DFT (PBEsol) run on HfMnCoPt [Pmmm], ε_biax = +1% in the (001) plane finished: volume = 14.4 Å³/atom
LDA+U run on Ba2MnO3 [P-3m1], at 4 GPa finished: net moment = 0.83 μB/atom
HSE06 hybrid DFT run on La4Ti3O12 [R-3] finished: calculated band gap = 4.63 eV; vs experimental value: band gap 3.9 eV (powder, diffuse reflectance)
r2SCAN meta-GGA run on AgHgSbSe2 [P21/m] (remark: doubtful: it relaxed to a cell whose proportions differ from the given one's by over 8%) finished: energy of formation = -0.10 eV/atom
BEEF-vdW run on Mn2Pd8Ga [C2/m] (remark: not the ground state) finished: net moment = 0.84 μB/atom
DFT (PBEsol) run on Ca4PS2Cl [I4/mmm] finished: calculated smallest direct gap = 1.343 eV
SevenNet-l3i5 (machine-learned potential) run on Cs4WO5 [I4] finished: volume = 25.1 Å³/atom
rVV10 run on C6H5FN2 [P-1] finished: volume = 10.0 Å³/atom
PET-OMat-S (machine-learned potential) run on IrCoCu2Al6 [P3m1] finished: volume = 14.9 Å³/atom
vdW-DF2 run on MgTiO3 [P4mm] finished: volume = 13.5 Å³/atom; vs experimental value: MgTiO3 (R-3): volume 10.25 Å³/atom (diffraction)
DFT (PBEsol) run on TaPt6Sn [P4/mmm], -4.5% biaxial strain in the (001) plane finished: density of states within about 0.2 eV of the Fermi level = 0.632 states/eV per atom, energy relative to the unstrained cell = 82.20 meV/atom, mean in-plane stress, positive in tension = -20.05 GPa
DFT (PBEsol) run on Hf2Mn3Fe [R-3m] finished: volume = 13.6 Å³/atom
HSE06 hybrid DFT run on Ag3AsO3 [R3c], (0001) biaxial strain, ε_∥ = +1.5%, ε_⊥ = 0 finished: calculated band gap = 2.90 eV
DFT-LDA run on SrPtCl6 [R-3m] (remark: doubtful: it includes the strain energy of another functional's geometry) finished: energy of formation = -1.40 eV/atom
HSE06 hybrid DFT run on Y4SeS2 [R-3m] finished: density of states within about 0.2 eV of the Fermi level = 0.373 states/eV per atom
PBEsol+D3(BJ) run on In2TeS4 [C2/m] finished: calculated smallest direct gap = 1.072 eV
B1WC run on In4Ga2Se5S [P3m1] finished: calculated band gap = 1.25 eV
DFT (PBEsol) run on ordered Cd0.5Hg0.25Zn0.25S [Pm], ε_biax = +3% in the (001) plane finished: hole mass (harmonic mean over directions) = 0.243 m_e, energy relative to the unstrained cell = 11.22 meV/atom, mean in-plane stress, positive in tension = 2.660 GPa
DFT (PBEsol) run on Cs2Rb2HgSb2 [R-3m] finished: energy of formation = -0.45 eV/atom
DFT (PBEsol) run on CsRbAgSb [P21/m] (remark: doubtful) finished: mean electron mass = 0.42 m_e
DFT (PBEsol) run on FeAu4Cu3 [Pmmm] finished: volume = 14.4 Å³/atom
DFT (PBEsol) run on Sn5ZnSe3Te3 [P3m1], on the lattice of Cd5ZnSe3Te3 finished: calculated band gap = 0.00 eV
r2SCAN+D3(BJ) run on C10F4N4S4 [P21/c], on the lattice of C10H4N4S4 (remark: doubtful) finished: hole mass (harmonic mean over directions) = 2.757 m_e
r2SCAN+D3(BJ) run on Y2OIBr [C2/m] finished: lattice constant a = 20.64 Å, lattice constant b = 3.956 Å, lattice constant c = 6.733 Å, density = 4.851 g/cm³, mean distance to the nearest neighbour = 2.531 Å, β of the conventional cell = 93.92 °
DFT (PBEsol) run on Zr2B3 [Cmcm], +2% uniaxial strain along [001] finished: density of states within about 0.2 eV of the Fermi level = 0.398 states/eV per atom, energy relative to the unstrained cell = 6.497 meV/atom, uniaxial stress, positive in tension = 9.136 GPa
PET-OMAD-S (machine-learned potential) run on Ga5Al2As4Sb3 [R3m] (remark: without LO-TO splitting) finished: top optical phonon = 355 cm-1
r2SCAN meta-GGA run on Na2AlVO4 [P2/m] (remark: not the ground state) finished: volume = 9.9 Å³/atom
HSE06 hybrid DFT run on Au5Zn4Pb [P4/mmm], on the lattice of Au5Zn4Ge finished: density of states within about 0.2 eV of the Fermi level = 0.229 states/eV per atom
HSE06 hybrid DFT run on ordered Ca2IrCoAl0.5Ga0.5 [C2] finished: calculated band gap = 0.00 eV
r2SCAN+rVV10 run on MgBe7S5Se3 [P3m1] finished: mean electron mass = 0.51 m_e
SevenNet-0 (machine-learned potential) run on RuAl2Mo2C5 [R3m] finished: volume = 10.4 Å³/atom
vdW-DF-cx run on ordered PbTe0.5Se0.5 [P4mm] (remark: doubtful: it includes the strain energy of another functional's geometry) finished: energy of formation = -0.35 eV/atom